DFT results

## barium zirconium lead oxide Ba2ZrPbO6 (Fm-3m, #225), (111) in-plane biaxial strain of +1.5%, no out-of-plane cell relaxation
GGA-PBE results
computed bandgap: 1.98 eV

## ruthenium cobalt nickel silicide RuCoNiSi6 (Imm2, #44)
GGA-PBE results
formation energy per atom: -0.39 eV per atom

## rhombohedral elemental antimony
r²SCAN+D3(BJ) results
cell volume per atom: 30.5 Å^3/atom
lab value: volume = 29.96 Å³/atom (4 K, diffraction)

## manganese iron nickel oxide MnFeNiO4 (Imma, #74), +1.6% strain applied along the [100] axis
MACE-MPA-0 (machine-learned potential) results
elastic strain energy: 1.419 meV per atom
uniaxial stress (tension positive): 2.570 GPa

## hafnium titanium tungsten nitride HfTi2W3N6 (P3m1, #156), (0001) plane strained biaxially by +2%
PET-OMAD-S (machine-learned potential) results
elastic strain energy: 12.41 meV per atom
mean biaxial stress (tension positive): 9.466 GPa

## elemental rhodium (Fm-3m, #225), under 3 GPa
GGA-PBEsol results
electronic DOS in a window of about ±0.2 eV centered on the Fermi energy: 1.241 states/eV per atom
⟨v_F⟩: 6.327 10⁵ m/s
m.p.: 2365 K
lab value: Rh (fcc, Fm-3m) at ambient pressure: melting point = 2239 K

## hafnium titanium sulfide HfTiS4 (P-4m2, #115)
GGA-PBE results
remark: doubtful: the gap is so narrow that the bands may be inverted
CBM effective mass: 0.14 m₀

## GeBi3SbSe7 (P3m1, #156)
rev-vdW-DF2 results
formation energy per atom: -0.34 eV per atom

## hexagonal InGaO3 (P6_3/mmc, #194), (0001) plane strained biaxially by +1%
HSE06@PBE results
computed direct band gap: 3.283 eV
lab value: unstrained InGaO3 (β-Ga2O3 type, C2/m): band gap = 3.3 eV (approximate)

## half-Heusler CdCuSb
GGA-PBE results
cell volume per atom: 21.7 Å^3/atom

## CdCl2-type manganous chloride, using the CdCl2 cell parameters
vdW-DF-C09 results
remark: without LO-TO splitting
highest Γ-point phonon frequency: 230 cm⁻¹
lab value: unstrained MnCl2 (R-3m): highest zone-centre phonon = 234.5 cm⁻¹ (298 K, A1g mode, Raman)

## Co-Al-Sn compound Co2Al13Sn (Amm2, #38)
GGA-PBE results
electronic DOS in a window of about ±0.4 eV centered on the Fermi energy: 0.524 states/eV per atom

## GeSi3O8 (C2/m, #12), under 4 GPa
PBE+D3(BJ) results
computed direct band gap: 3.869 eV

## WMoGeSi3 (Cm, #8)
GGA-PBEsol results
unit cell dimension a: 8.544 Å
unit-cell edge length b: 3.224 Å
c-axis lattice parameter: 6.454 Å
density ρ: 8.811 g/cm³
⟨d_NN⟩: 2.597 Å
β (conventional cell): 112.2 °

## barium yttrium copper oxide BaYCu2O5 (P4/mmm, #123)
GGA-PBE results
electronic DOS in a window of about ±0.2 eV centered on the Fermi energy: 0.484 states/eV per atom

## Y2GeSiO7 (Cm, #8), -1% strain applied along the [001] axis
GGA-PBEsol results
unit cell dimension a: 6.929 Å
unit-cell edge length b: 9.082 Å
c-axis lattice parameter: 4.798 Å
density ρ: 4.390 g/cm³
⟨d_NN⟩: 1.783 Å
smallest first-neighbour distance of yttrium: 2.207 Å